{"formula": "TiNbVW", "sg": "F-43m", "case": "external pressure of 4.5 GPa", "xc": "MACE-MPA-0 (machine-learned potential)", "remark": "without LO-TO splitting", "highest-frequency Γ mode without LO–TO splitting [cm-1]": 260}
{"formula": "CoAuCu", "sg": "P3m1", "case": "+1% (11-20) biaxial strain", "xc": "DFT-PBEsol", "remark": "without LO-TO splitting", "highest-frequency Γ mode without LO–TO splitting [cm-1]": 243}
{"formula": "Pd2Ag2Zn", "sg": "I4/mmm", "xc": "HISS", "volume per atom [Å3/atom]": 16}
{"formula": "LaRu2SiAs", "sg": "I4mm", "xc": "DFT-r2SCAN", "ΔEf [eV per atom]": -0.9}
{"formula": "CsInS2", "sg": "I-4m2", "xc": "SG4", "C33 [GPa]": 54.12, "C44 [GPa]": 20.15, "Poisson's ratio (Voigt–Reuss–Hill average)": 0.264, "speed of sound (longitudinal, polycrystalline) [km s⁻¹]": 3.577, "polycrystalline transverse sound velocity [km s⁻¹]": 2.024, "θD from elastic constants [K]": 219.2}
{"formula": "B3N2As", "sg": "I-4m2", "case": "+0.75% strain applied along the [110] axis", "xc": "DFT-r2SCAN", "energy relative to the unstrained structure [meV per atom]": 0.617, "longitudinal stress in uniaxial tension (+) or compression (−) [GPa]": 3.512}
{"formula": "ZrTi2AlIn2", "sg": "I4/mmm", "xc": "DFT-PBEsol", "C33 [GPa]": 157.6, "C44 [GPa]": 88.80, "Poisson's ratio (Voigt–Reuss–Hill average)": 0.272, "speed of sound (longitudinal, polycrystalline) [km s⁻¹]": 5.338, "polycrystalline transverse sound velocity [km s⁻¹]": 2.989, "θD from elastic constants [K]": 374.4}
{"formula": "Nb2CrMn", "sg": "Fm-3m", "xc": "DFT (LDA)", "remark": "doubtful", "average vF [10⁵ m/s]": 4.097}
{"formula": "ScTe", "sg": "P63/mmc", "case": "at 1.5 GPa", "xc": "DFT-PBEsol", "volume per atom [Å3/atom]": 24, "lab value": "ScTe (P63/mmc) at ambient pressure: volume = 24.71 Å³/atom (293 K, diffraction)"}
{"formula": "SrCaCd4O6", "sg": "C2", "xc": "MACE-MPA-0+D3(BJ) (machine-learned potential)", "ΔEf [eV per atom]": -1.9}
{"formula": "LiHg2BSe4", "sg": "I-4", "case": "-3% (001) biaxial strain", "xc": "r2SCAN+D3(BJ)-ATM", "remark": "doubtful", "average high-frequency dielectric constant": 8.246, "directionally averaged long-wavelength refractive index": 2.872}
{"formula": "PtTe5", "sg": "P2/m", "case": "+3.38% shear strain between [010] and [100]", "xc": "PBEsol+SOC", "average DOS within approximately ±0.2 eV of the Fermi level [states/eV per atom]": 0.292}
{"formula": "hexagonal calcium hydride", "case": "initially P63/mmc", "xc": "DFT (LDA)", "volume per atom [Å3/atom]": 10, "lab value": "CaH2 (Pnma): volume = 11.98 Å³/atom (diffraction)"}
{"formula": "Rb2AuH5", "sg": "I4mm", "case": "+3.6% (001) biaxial strain", "xc": "DFT-HSE06", "lattice strain Δd/d0 of the (001) planes [%]": -2.844}
{"formula": "LiBS2", "sg": "I-42d", "xc": "DFT-r2SCAN", "hole effective mass (harmonic mean over directions) [m_0]": 0.495}
{"formula": "CdHg2ZnTe4", "sg": "P-4m2", "case": "+1% (110) biaxial strain", "xc": "DFT-r2SCAN", "energy relative to the unstrained structure [meV per atom]": 0.912, "average in-plane stress (tensile positive) [GPa]": 0.432}